DFT results

At the GGA-PBEsol level, SnPb2TeO4Br2 (space group Amm2) (-1.2% biaxial strain in the (100) plane) shows a volume of 19.2 Å³/atom. According to TPSSh, Cd6Zn2Se5Te3 (space group P3m1) (+2.25% shear strain between [0001] and [1-100]) has a computed smallest direct gap of 0.815 eV. According to r²SCAN, theta-Ni2Si (space group P63/mmc) has a density of 7.559 g/cm³, a mean distance to the nearest neighbour of 2.311 Å, a lattice constant a of 3.871 Å, a lattice constant c of 4.924 Å and a mean distance from the Ni site to its first shell of neighbours of 2.485 Å. When it is measured, the density is 7.88 g/cm³ (θ, hexagonal, X-ray) and a = 3.805, c = 4.89 Å (θ (Ni2In type)). According to TM, ordered Ta1.5Nb0.5O5 (space group Cm) (at 4 GPa) has a computed smallest direct gap of 2.288 eV. According to LDA, AgCu2Sn4 (space group R-3m) has a density of states within about 0.2 eV of the Fermi level of 0.387 states/eV per atom. According to TM, ordered GaSe0.75S0.25 (space group Cm) (Cm order with 50% unlike pairs) (remark: doubtful: it includes the strain energy of another functional's geometry) has a formation energy of -0.59 eV/atom. At the r²SCAN level, MgZrHg (space group P4/nmm) (on the lattice of MgZrZn) shows a density of states within about 0.2 eV of the Fermi level of 0.480 states/eV per atom. At the LDA level, Ga4GeSb2Se (space group I-42m) shows a computed band gap of 0.00 eV. At the LDA level, CaBaP2Te3Se3 (space group P1) (remark: doubtful: it relaxed to a cell whose proportions differ from the given one's by over 8%) shows a volume of 28.1 Å³/atom. According to PET-MAD-S 1.6 (machine-learned potential), Ga2AlBP3Sb (space group P3m1) (+1.5% biaxial strain in the (0001) plane) has a volume of 20.4 Å³/atom. At the LAK level, Ag3AsSe3 (space group R3c) (remark: doubtful: it includes the strain energy of another functional's geometry) shows a formation energy of -0.17 eV/atom. Experiment gives it a formation enthalpy of -102 kJ/mol (at 298 K, by electromotive force measurements). At the rev-vdW-DF2 level, Cr2Se2ClI (space group Pmm2) (+1% biaxial strain in the (001) plane) shows a computed band gap of 0.00 eV. According to HSE12, Cs2NiRhS4 (space group P2/c) (-1% uniaxial strain along [010]) has a largest spin moment on one atom of 1.402 μB. According to PET-OMAD-S (machine-learned potential), In3N2Sb (space group P31m) (-1% uniaxial strain along [0001]) has an energy relative to the unstrained cell of 0.741 meV/atom and a uniaxial stress, positive in tension of -1.190 GPa. According to r²SCAN, NbRuIrCu (space group Pmmm) (+1.2% biaxial strain in the (001) plane) has a computed band gap of 0.00 eV. According to LDA, 3R-tantalum disulphide (-0.5% biaxial strain in the (0001) plane) has a density of states within about 0.2 eV of the Fermi level of 0.751 states/eV per atom, a mean Fermi velocity of 2.852 10⁵ m/s, an energy relative to the unstrained cell of 0.770 meV/atom and a mean in-plane stress, positive in tension of -1.456 GPa.